Simulation summary

r²SCAN run on orthorhombic Mo2AsP (Pmm2), 4/4 SL finished: density of states within about 0.4 eV of the Fermi level = 0.424 states/eV per atom
LDA run on cubic Laves phase Cr2Nb finished: density of states within about 0.4 eV of the Fermi level = 1.128 states/eV per atom
GGA-PBEsol run on tetragonal AgHf (P4/nmm) finished: density of states within about 0.4 eV of the Fermi level = 0.502 states/eV per atom
r²SCAN run on AuIn4Sb (R-3m) finished: density of states within about 0.4 eV of the Fermi level = 0.398 states/eV per atom
r²SCAN run on tetragonal Ir3Hf2 (I4/mmm) finished: density of states within about 0.4 eV of the Fermi level = 0.716 states/eV per atom
PBEsol+SOC run on orthorhombic RuN2 (Pnnm) finished: density of states within about 0.4 eV of the Fermi level = 0.527 states/eV per atom
rSCAN run on cubic AuAg (Pm-3m), 1/1 SL finished: density of states within about 0.4 eV of the Fermi level = 0.265 states/eV per atom
LDA run on monoclinic CoGe finished: density of states within about 0.4 eV of the Fermi level = 0.687 states/eV per atom
GGA-PBEsol run on Hf2RhAu3 (P4mm) finished: density of states within about 0.4 eV of the Fermi level = 0.442 states/eV per atom
BEEF-vdW run on orthorhombic CoRhWMo (Pmmm), 2/2 SL (remark: doubtful: differences from other cells or methods may come from unequal k-meshes, smearings or other settings) finished: density of states within about 0.4 eV of the Fermi level = 0.766 states/eV per atom
HSE run on Zr2V3W (R-3m) finished: density of states within about 0.4 eV of the Fermi level = 0.988 states/eV per atom
LDA run on TiNbNi2Cu2 (P-3m1) finished: density of states within about 0.4 eV of the Fermi level = 0.902 states/eV per atom
GGA-PBEsol run on orthorhombic AlPd2Ca (Pmmn) finished: density of states within about 0.4 eV of the Fermi level = 0.380 states/eV per atom
HSE run on Fe3AlSi2 (P4/mmm) finished: density of states within about 0.4 eV of the Fermi level = 0.178 states/eV per atom
r²SCAN run on rhombohedral AuPd (R-3m), 4/4 SL finished: density of states within about 0.4 eV of the Fermi level = 0.775 states/eV per atom
r²SCAN run on Hf2TiN (Cmmm) finished: density of states within about 0.4 eV of the Fermi level = 0.586 states/eV per atom
GGA-PBEsol run on tetragonal Fe2B (I4/mcm) finished: density of states within about 0.4 eV of the Fermi level = 0.880 states/eV per atom, spin polarisation near the Fermi level = -5.66 %, largest spin moment on one atom = 1.675 μB; vs expt.: ordered moment = 1.9 μB (tetragonal CuAl2-type, for Fe)
GGA-PBEsol run on tetragonal Cu2Co8WTa (P-4m2), 1/1 SL finished: density of states within about 0.4 eV of the Fermi level = 1.418 states/eV per atom
r²SCAN run on TaTi (P-3m1), 4 + 4 superlattice finished: density of states within about 0.4 eV of the Fermi level = 1.272 states/eV per atom
r²SCAN run on orthorhombic TaTi3 (Pmmn) finished: density of states within about 0.4 eV of the Fermi level = 1.226 states/eV per atom
r²SCAN run on TaIr (P4/mmm) finished: density of states within about 0.4 eV of the Fermi level = 0.709 states/eV per atom
r²SCAN run on tetragonal Pd2Mo (I4/mmm) finished: density of states within about 0.4 eV of the Fermi level = 0.715 states/eV per atom, shear modulus (Hill average) = 95.38 GPa, Young's modulus (Hill average) = 249.6 GPa, elastic constant C11 = 397.8 GPa, elastic constant C12 = 98.09 GPa, elastic constant C13 = 160.7 GPa
OFR2 run on rhombohedral PtNb4 (R-3m) finished: density of states within about 0.4 eV of the Fermi level = 1.035 states/eV per atom
OFR2 run on tetragonal InMg2CaO (P4/mmm) finished: density of states within about 0.4 eV of the Fermi level = 0.305 states/eV per atom
LAK run on tetragonal Cu3Ni (I4/mmm) finished: density of states within about 0.4 eV of the Fermi level = 0.442 states/eV per atom
GGA-PBEsol run on orthorhombic Al3CuRu2 (Cmmm) finished: density of states within about 0.4 eV of the Fermi level = 0.311 states/eV per atom
r²SCAN-L run on orthorhombic Cu2Ni3Co3 (Pmm2), 1/1 SL finished: density of states within about 0.4 eV of the Fermi level = 1.045 states/eV per atom, spin polarisation near the Fermi level = -68.32 %, largest spin moment on one atom = 1.737 μB
r²SCAN run on cubic Tl6Zr (Fm-3m) finished: density of states within about 0.4 eV of the Fermi level = 0.522 states/eV per atom
GGA-PBEsol run on orthorhombic Ni2Nb (Immm) finished: density of states within about 0.4 eV of the Fermi level = 0.745 states/eV per atom
GGA-PBEsol run on BaLu2O2 (I4/mmm) finished: density of states within about 0.4 eV of the Fermi level = 0.570 states/eV per atom
r²SCAN run on rock-salt TiN finished: density of states within about 0.4 eV of the Fermi level = 0.413 states/eV per atom
r²SCAN run on cubic Ni4RhTi (F-43m) finished: density of states within about 0.4 eV of the Fermi level = 1.264 states/eV per atom, shear modulus (Hill average) = 108.5 GPa, Young's modulus (Hill average) = 281.1 GPa, elastic constant C11 = 366.2 GPa, elastic constant C12 = 160.2 GPa, elastic constant C44 = 112.3 GPa